{"compound": "AgSb", "space_group": "Amm2", "method": "r2SCAN+SOC", "N(E) within ~0.2 eV of EF [states/eV per atom]": 0.461}
{"compound": "Na3InP2", "space_group": "Ibam", "method": "DFT (r2SCAN)", "cell volume per atom [Å3/atom]": 24.7, "expt.": "Na3InP2 (P21/c): volume = 22.15 Å³/atom (diffraction)"}
{"compound": "PbIn₂BaCl₆", "space_group": "R3, rhombohedral", "system": "on the lattice of SrIn2PbCl6", "method": "DFT (PBEsol)", "average nearest-neighbor distance ⟨dNN⟩ [Å]": 2.905, "mean bond length between the Ba site and its 6 nearest neighbours [Å]": 2.993}
{"compound": "Pb₂Na₂S₃", "space_group": "C2/m, monoclinic", "system": "+1.5% uniaxial strain along [001], other dimensions held", "method": "HSE12", "calculated direct band gap [eV]": 2.352}
{"compound": "Al₂GaInN₄", "space_group": "R-3m, rhombohedral", "system": "-1% uniaxial strain along [0001]", "method": "DFT (r2SCAN)", "strain energy per atom [meV/atom]": 1.726, "longitudinal stress in uniaxial tension (+) or compression (−) [GPa]": -5.471}
{"compound": "HgAg₂SiO₄", "space_group": "I-42m, tetragonal", "method": "DFT (r2SCAN)", "theoretical density [g/cm³]": 7.285, "average nearest-neighbor distance ⟨dNN⟩ [Å]": 1.893, "a-axis lattice constant [Å]": 4.720, "unit cell dimension c [Å]": 10.40, "mean bond length between the Hg site and its 4 nearest neighbours [Å]": 2.247}
{"compound": "NaBaAgSnTe3S", "space_group": "P1", "method": "DFT (PBEsol)", "remark": "doubtful", "effective mass of electrons [mₑ]": 0.68}
{"compound": "K2ZnO2", "space_group": "Ibam", "method": "DFT (PBEsol)", "E_form [eV atom⁻¹]": -1.35}